DFT results

crystal; symmetry; case; lab value; functional; remark; cell volume per atom [A^3/atom]
tetragonal TaCu₂Al; P4/mmm; -; -; r²SCAN+rVV10; -; 13.6
CsCl-type PdLi; Pm3̄m; -; volume = 13.31 Å³/atom (diffraction); HSE12s+SOC; -; 13.2
monoclinic GaBiIn₂S₆; Cm; -; -; optB88-vdW; -; 24.8
orthorhombic CaO₂; Cmcm; -; -; LDA; doubtful: it relaxed to a cell whose proportions differ from the given one's by over 8%; 13.0
trigonal Cu₂ZrP₂; P3̄m1; -; -; r2SCAN; -; 15.4
trigonal ScInAl₂O₆; P3̄m1; at 8 GPa; -; PBEsol; -; 10.2
tetragonal SrPtGe₃; I4mm; uniaxial strain ∥ [001]: +3.6%; -; HSE06; -; 20.8
rhombohedral Ga₄Al₃P₇; R3m; -; -; PBEsol; -; 20.3
orthorhombic YNi₄Ga; Cmmm; -; -; PBEsol; -; 13.6
orthorhombic SrCa₃Te₂S₂; Cmmm; -; -; PET-MAD-S 1.6 (machine-learned potential); -; 29.0
cubic VCo; Pm3̄m; -; -; LDA; -; 11.3
orthorhombic ScIn₂AlN₄; Cmmm; at 6 GPa; -; PBEsol; -; 11.0
tetragonal PdAg₃; I4/mmm; -; -; r²SCAN+SOC; -; 16.6
CuZnGa; P-62m; -; -; r2SCAN; -; 13.8
tetragonal BaCaW₂O₈; I4̄; -; -; PET-MAD-S 1.6 (machine-learned potential); -; 14.9
tetragonal InGa₂Sb₃; I4̄m2; at 2 GPa; -; SCAN+rVV10; -; 29.3
rock-salt MgSe; Fm3̄m; -; -; r2SCAN; -; 20.5
Ge2Si; I4/mcm; -; -; r2SCAN; -; 17.7
In2PAs; C2/m; -; -; GFN1-xTB (tight binding); -; 27.7
trigonal LaAl₂Si₂; P3̄m1; +1% isotropic strain within the (0001) plane; -; PET-MAD-S 1.6 (machine-learned potential); -; 22.1
rhombohedral ordered HgSe₀.₄Te₀.₆; R3m; -; -; Stillinger-Weber (force field); -; 31.4
rhombohedral BaBiO₃; -; -; volume = 16.52 Å³/atom (diffraction); AM05; -; 17.0
trigonal Ru₅IrNi₃; P31m; -; -; PBEsol; -; 12.6
rhombohedral CrSbF₆; R3̄; -; -; HSE06; doubtful: two programs disagree under PBEsol; 16.4
rhombohedral LiSc₂TaO₆; R3; -; -; PBEsol; -; 11.4
BaGa6; P4/mmm; -; -; r²SCAN+SOC; -; 22.2
orthorhombic Ti₃MoW₂Ge₂Si; Amm2; -; -; MACE-MPA-0 (machine-learned potential); -; 15.6
rhombohedral In₄GaP₂Sb₃; R3m; +1.6% isotropic strain within the (0001) plane; -; vdW-DF-cx; -; 31.2
tetragonal Au₃Hg₂In₃Te₈; P4̄; -; -; r2SCAN; -; 33.9
orthorhombic Cu₂ZnHfS₂Te₂; Fmm2; at 4 GPa; -; AM05; -; 21.6
cubic ordered GaSb₀.₁₂₅P₀.₈₇₅; F4̄3m; -; -; PBEsol; -; 21.1
monoclinic Zr₂CoNi; P2₁/m; at 12 GPa; -; PET-OMAD-S (machine-learned potential); -; 14.8